Calculated properties

In the lab, unstrained BaFeO3 (cubic perovskite, Pm-3m) shows a saturation moment per atom of 0.7 μB (powder, in a saturating field, magnetisation). Within LDA, cubic BaFeO$_3$ in Pm$\bar{3}$m (-1.2% [111] uniaxial strain) is found to have a net moment of 0.69 μB/atom.

Sc$_3$Pd$_2$Al$_4$ in P$\bar{6}$ was studied in PBEsol, where its density of states within about 0.2 eV of the Fermi level equals 0.374 states/eV per atom, its shear modulus (Hill average) equals 54.33 GPa, its Young's modulus (Hill average) equals 139.1 GPa, its elastic constant C11 equals 182.9 GPa, its elastic constant C12 equals 59.38 GPa and its elastic constant C13 equals 90.24 GPa.

Within r²SCAN, CaO$_6$I$_2$ in C2/c is found to have a theoretical smallest direct gap of 3.889 eV.

Nb2Co3Al in Cmmm was studied in PBEsol, where its density of states within about 0.2 eV of the Fermi level equals 1.033 states/eV per atom.

AuGaSeTe in R3m was studied in r2SCAN+D3(BJ) (remark: doubtful: it includes the strain energy of another functional's geometry), where its energy of formation equals -0.04 eV/atom.

Within r²SCAN, Nb$_2$Fe$_3$Sn$_2$ in R3m is found to have a mean electron mass of 0.40 m_e.

Within PET-OMat-S (machine-learned potential), Mo$_4$Re in I4/m (remark: without LO-TO splitting) is found to have a top optical phonon of 243 cm-1.

Within OFR2, WMoRuNi in Pmm2 is found to have a density of states within about 0.2 eV of the Fermi level of 0.952 states/eV per atom and a mean Fermi velocity of 3.460 10⁵ m/s.

Within r2SCAN+D3(BJ), ZrSc$_2$Pt$_3$Cd$_3$ in Amm2 is found to have a volume of 18.9 Å³/atom.

Sc$_8$AsP$_5$Se$_2$ in Immm was studied in r²SCAN, where its energy of formation equals -1.79 eV/atom.

BiInS$_3$ in R3m (at the lattice parameters of BiInSe$_3$) was studied in LDA, where its hole mass (harmonic mean over directions) equals 0.847 m_e.

ordered Cd$_{0.75}$Zn$_{0.25}$S in R$\bar{3}$m (8 GPa) was studied in r²SCAN, where its lattice constant a equals 3.685 Å, its lattice constant c equals 36.43 Å, its density equals 6.173 g/cm³, its mean distance to the nearest neighbour equals 2.595 Å, its shortest distance from Zn to its first shell of neighbours equals 2.515 Å and its longest distance from Zn to its first shell of neighbours equals 2.515 Å.

ordered RuSi$_{0.5}$Ge$_{0.5}$ in P2$_1$ was studied in PET-OMat-S (machine-learned potential) (remark: without LO-TO splitting), where its top optical phonon equals 409 cm-1.

In experiments on Ni3Se4 (trüstedite, Fd-3m), the density is 6.62 g/cm³ (calculated from X-ray cell). Within rev-vdW-DF2, Ni3Se4 in R-3m is found to have a density of 6.802 g/cm³, a mean distance to the nearest neighbour of 2.348 Å, a lattice constant a of 3.569 Å, a lattice constant c of 32.66 Å and a mean distance from the Ni site to its 6 nearest neighbours of 2.385 Å.

Cu$_2$Ni$_3$Sn$_2$ in C2/m was studied in rev-vdW-DF2, where its density of states within about 0.2 eV of the Fermi level equals 0.581 states/eV per atom.

FeRh$_4$ZnSn$_2$ in P4/mmm was studied in MACE-MPA-0 (machine-learned potential) (remark: not the ground state), where its bulk modulus equals 170 GPa.

Within PBEsol, W$_2$Pd$_3$Pt$_3$ in C222 is found to have a volume of 14.7 Å³/atom.

Within r²SCAN, Co2IrNi in P4/mmm is found to have a net moment of 1.41 μB/atom.

Within GW (G₀W₀@HSE06), ZrS2 in P63mc is found to have a theoretical smallest direct gap of 2.865 eV.

As measured, Ag3AsSe3 (R3c) has a = 11.299, c = 8.759 Å (diffraction). Ag$_3$AsSe$_3$ in R3c was studied in r²SCAN, where its lattice constant a equals 11.38 Å, its lattice constant c equals 8.962 Å, its density equals 6.304 g/cm³ and its mean distance to the nearest neighbour equals 2.486 Å.

ordered Zn0.4Cd0.6Se0.1S0.1Te0.8 in #1 ((001) biaxial strain, ε = -1%) was studied in r²SCAN, where its hole mass (harmonic mean over directions) equals 0.233 m_e, its energy relative to the unstrained cell equals 1.413 meV/atom and its mean in-plane stress, positive in tension equals -0.655 GPa.

Hg2SnSiP4 in I-4 was studied in AM05 (remark: doubtful: it includes the strain energy of another functional's geometry), where its energy of formation equals -0.05 eV/atom.

Cr5Mo4Fe in P4/mmm was studied in r²SCAN (remark: doubtful), where its volume equals 13.3 Å³/atom.

LuBiK$_2$F$_8$ in P4/mmm was studied in BEEF-vdW, where its theoretical smallest direct gap equals 5.259 eV.